Calculated properties

compound & symmetry & system & theory & result & lab value \\
\hline
MoPtTi2 & P4/mmm & - & r²SCAN & lattice constant a 3.173 Å; lattice constant c 6.193 Å; density 10.30 g/cm³; mean distance to the nearest neighbour 2.712 Å; mean distance from Ti to its 14 nearest neighbours 2.907 Å & - \\
BaBiIrO6Sr & P1 & - & r²SCAN & net moment 0.20 μB per atom & - \\
2H-WTe2 & P63/mmc & sheet, 2 layers & PBE0@PBE & ionization potential 5.19 eV & - \\
Au4Cd4InSn3 & P-43m & - & MS-PBEl & density of states within about 0.4 eV of the Fermi level 0.337 states/eV per atom & - \\
Zr4Al & I4/m & (001) surface, 6.4 Å film & TM & calculated band gap 0.00 eV & - \\
LaNbO4 & I41/a & - & HSE06 & calculated widest gap near the Fermi level 5.887 eV; calculated gap between filled and empty levels 5.887 eV & LaNbO4 (monoclinic fergusonite, C2/c): band gap 4.35 eV (powder, UV-vis diffuse reflectance) \\
CoPSe & P213 & (001) surface, 5.5 Å film & HSE06 & calculated smallest direct gap 0.641 eV & - \\
IrNb(001) & P21/m & thickness t = 4.9 Å & PBEsol & surface energy 2.27 J/m² & - \\